With DFT-r2SCAN, we obtain for CsGaP (Immm) a density of 3.91 g/cm³, an energy above competing phases of 37 meV/atom and a cohesive energy of 2.79 eV/atom.

With DFT-r2SCAN, we obtain for orthorhombic Rh2ScSi (Cmcm, orthorhombic) a formation energy of -1.03 eV per atom.

Calculations on defect chalcopyrite zinc gallium selenide with DFT-r2SCAN yield a formation energy of -0.77 eV per atom.

When Eu (Im-3m) is measured, the volume is 48.86 Å³/atom (diffraction). Calculations on orthorhombic Eu (europium) (Cmme, orthorhombic) with r2SCAN+rVV10 yield a volume of 41.7 Å³ per atom.

With r2SCAN+D4, we obtain for triclinic MoTe6O6F30 (P-1, triclinic) a lattice energy of 178.6 kJ/mol and a lattice energy without the dispersion term of 58.2 kJ/mol.

With DFT-r2SCAN, we obtain for tetragonal Al4V2Hf (I4/mmm, tetragonal) a density of 5.83 g/cm³, a cohesive energy of 4.72 eV/atom and a states at Fermi level of 0.25 per eV per atom.

Calculations on Zr6MnTe2 (P-62m) with DFT-r2SCAN yield a density of 7.32 g/cm³, an energy above competing phases of -10 meV/atom, a cohesive energy of 5.20 eV/atom and a states at Fermi level of 0.59 per eV per atom.

Calculations on a neutral oxygen vacancy defect (VO) in double perovskite RuLa2NaO6 (O-rich conditions) with DFT-r2SCAN yield a formation energy of 4.23 eV.

Calculations on hexagonal YCo(CN)6 (yttrium hexacyanocobaltate) (P63/mmc, hexagonal) with DFT-HSE06 yield a calculated band gap of 6.09 eV.

With DFT-r2SCAN, we obtain for the (331) cubic Nb4Ge2C surface (Fd-3m, cubic) a surface energy of 2.08 J/m².

Calculations on rhombohedral AgNO3 (silver nitrate) (R3c, rhombohedral) with DFT-HSE06 yield a calculated band gap of 3.58 eV.

With r2SCAN+U, we obtain for Mn2SmO5 mullite a shear modulus of 87 GPa and a Young's modulus of 223 GPa.